First-principles data

MoWS4 (P-6m2) was studied in rev-vdW-DF2, where its mean atomic volume equals 17.9 Å3/atom.
Within PET-MAD-S 1.6 (machine-learned potential), ScGaN2 (P-4m2) (remark: without LO-TO splitting) is found to have a maximum zone-center phonon frequency (no LO-TO splitting) of 650 cm^-1.
Within LDA, Ni4AuCuSn2 (R-3m) (-1.5% [11-20] uniaxial strain) is found to have a mean atomic volume of 13.2 Å3/atom.
Ga2TeSe (Cm) (+3% shear strain between [100] and [010]) was studied in LDA+SOC, where its electronic DOS in a window of about ±0.2 eV centered on the Fermi energy equals 0.024 states/eV per atom.
Within PBE, Al2TeSe (Fmmm) is found to have an electronic DOS in a window of about ±0.2 eV centered on the Fermi energy of 0.094 states/eV per atom.
In experiments on V2S5 (phase not stated), the density is 3 g/cm³ (specific gravity). vanadium(V) sulfide (I4/mmm) was studied in PBE, where its a-axis length equals 6.132 Å, its unit cell dimension c equals 10.89 Å, its ρ_calc equals 2.126 g/cm3, its mean nearest-neighbor separation equals 2.204 Å and its shortest V–X distance (X any atom) equals 2.152 Å.
Zr4C3N (R-3m) was studied in r²SCAN (remark: doubtful: it includes the strain energy of another functional's geometry), where its E_f equals -1.34 eV/atom.
Within PBE, YLiOS (P3m1) (remark: without LO-TO splitting) is found to have a maximum zone-center phonon frequency (no LO-TO splitting) of 485 cm^-1.
Within rSCAN, Na5Sr2As3 (I4/mmm) is found to have a CBM effective mass of 0.14 m_e.
When CdF2 (Fm-3m) is measured, the highest zone-centre phonon is 315 cm⁻¹ (300 K, Raman scattering). Within revPBE, cubic cadmium difluoride (remark: without LO-TO splitting) is found to have a maximum zone-center phonon frequency (no LO-TO splitting) of 273 cm^-1.
Experiment gives ScNbO4 (P2/c) an optical gap of 4.8 eV (from a fit with excitons, not a Tauc plot, at room temperature, by diffuse reflectance, on a powder). wolframite-type ScNbO4 (P2/c) was studied in GW (G₀W₀@PBE), where its calculated minimum direct band gap equals 5.246 eV.
Within HSE06, SnSSe (C2) (C2-ordered) (remark: doubtful: it includes the strain energy of another functional's geometry) is found to have an energy relative to the I212121 ordering of 0.645 meV/atom.
Measurements on ZnS (P63mc) find a band gap of 3.91 eV (2H, 2 K, gap at Gamma). Within GW (G₀W₀@PBE), wurtzite zinc monosulfide is found to have a calculated band gap of 3.43 eV.
Experimentally, Zr3O (R-3c) has a = 5.63, c = 15.592 Å (diffraction). Within PBE, Zr3O (R-3c) is found to have an a-axis length of 5.659 Å, a unit cell dimension c of 15.63 Å, a ρ_calc of 6.659 g/cm3, a mean nearest-neighbor separation of 2.275 Å, a shortest bond length from Zr to its first coordination sphere of 2.275 Å and a maximum distance from Zr to its first-shell neighbors of 2.275 Å.
cubic Laves phase YRh2 was studied in rev-vdW-DF2 (remark: doubtful: the k-mesh, or the interpolation on it, may be too coarse), where its electronic DOS in a window of about ±0.2 eV centered on the Fermi energy equals 0.548 states/eV per atom.
CrNbN2 (R-3m) (at 10 GPa) was studied in r²SCAN (remark: doubtful: it relaxed to a cell whose proportions differ from the given one's by over 8%), where its calculated band gap equals 0.00 eV.
Within PBE, NbMoO4 (Cmmm) is found to have a ρ_calc of 6.046 g/cm3, a mean nearest-neighbor separation of 2.009 Å, an a-axis length of 6.993 Å, a b of 7.031 Å, a unit cell dimension c of 2.825 Å and a mean distance between the niobium site and the 6 closest atoms of 2.054 Å.
rubidium tetrafluoroaluminate (Pmmn) was studied in PBE, where its calculated band gap equals 6.88 eV.
Within PBE, ZrSiH3 (Cmcm) is found to have a calculated band gap of 0.00 eV.
WRu6 (I4/mmm) was studied in PBEsol, where its mean atomic volume equals 13.7 Å3/atom.
Ti2CdPb (Pmmm) (ε_biax = +0.75% in the (001) plane) was studied in PBE (remark: without LO-TO splitting), where its maximum zone-center phonon frequency (no LO-TO splitting) equals 210 cm^-1.
Within GFN1-xTB (tight binding), GeSi2N4 (P21/m) (+1% [001] uniaxial strain) is found to have a mean atomic volume of 11.9 Å3/atom.
In3Ga2N5 (Cm) was studied in PET-OMat-S (machine-learned potential), where its lowest q = 0 optical phonon frequency ν_opt (minus sign if imaginary) equals 97.08 cm^-1.
TaRhIr2 (P4/mmm) (on the lattice of TaRhCo2) was studied in BLYP, where its electronic DOS in a window of about ±0.2 eV centered on the Fermi energy equals 0.318 states/eV per atom and its mean carrier speed at the Fermi energy equals 7.687 10⁵ m/s.